DFT results

According to r2SCAN, OSbSr3 (#221) has a calculated band gap of 0.00 eV.
At the an estimate of Ce³⁺'s light (r2SCAN+U ΔSCF and a learned potential's force constants) level, Cs2RbYH6 (Fm-3m) shows an estimated Stokes shift of Ce³⁺ of 0.24 eV and an estimated width of each of Ce³⁺'s two emission bands at 300 K of 319 meV.
At the r2SCAN+rVV10 level, Zn3BeTe4 (P63mc) shows a bulk modulus of 54 GPa.
At the r2SCAN level, the (111) surface of Nb3Ni6Al2 (Im-3m) (no spin) shows a surface energy of 2.46 J/m2.
At the r2SCAN level, Al2Ca2Cd15O32Si6 (#2) shows a shear modulus of 29 GPa and a Young's modulus of 78 GPa.
At the r2SCAN level, the strontium fluoroberyllate (001) surface (#14) shows an ionization energy of 8.99 eV.
At the r2SCAN level, Ge4Hf3Y2 (#62) shows an energy of formation of -0.89 eV/atom.
At the HSE06 level, lithium orthotantalate (#13) shows a calculated least direct gap of 6.24 eV, a density of 5.91 g/cm³ and an energy above competing phases of -19 meV/atom. In the lab, Li3TaO4 (alloy, Fm-3m) shows a smallest direct gap of 4.95 eV (diffuse reflectance).
At the r2SCAN+rVV10 level, CaMg3Te4 (#164) shows a volume of 34.1 Å³/atom.
According to r2SCAN, NiPd2Ti (#123) has a bulk modulus of 202 GPa.
At the r2SCAN level, the (100) surface of Bi12AuTa3O28 (P1) (remark: perhaps lowered by a distortion) shows a surface energy of 0.60 J/m2.
According to PBE0, FNi2O11Re3Ru (#38) has a volume of 10.8 Å³/atom.
According to r2SCAN, AuMo4Pd (#51) has an energy of formation of 0.04 eV/atom.
At the r2SCAN+rVV10 level, Ba2Ge3Si (#62) shows a mean surface energy of the equilibrium shape of 0.64 J/m², a share of the equilibrium shape on its main form of face of 22 %, a flatness of the equilibrium shape of 1.02, an elongation of the equilibrium shape of 1.01, a sphericity of the equilibrium shape of 0.96 and a formation energy of a 5 nm particle of -0.446 eV per atom.
According to r2SCAN+rVV10, SnTe3 (#12) has a net moment of 0.00 μB/atom.
According to r2SCAN+D4, BiGeISe2 (#12) has a volume of 30.5 Å³/atom.